First-principles data

When ZnGeAs2 (I-42d) is measured, the volume is 22.40 Å³/atom (diffraction).
Q: What does vdW-DF3-opt2 give for chalcopyrite zinc germanium arsenide?
A: The volume per atom is 22.9 A^3/atom.

Task: estimate the DFT-LDA result for the (010) facet of Pt4Pd3 in Immm (thickness t = 5.9 Å).
Answer: workfunction 5.70 eV

Q: What does HSE give for Mn2PdPtTe8 in C2/m?
A: The net spin moment is 0.54 Bohr magnetons per atom.

Q: What does HSE give for Vac_{Al}× in YbCuAl2 in C2/m (36-atom supercell, elemental reference states) (remark: doubtful: it includes the strain energy of another functional's geometry)?
A: The energy of formation is 1.45 eV.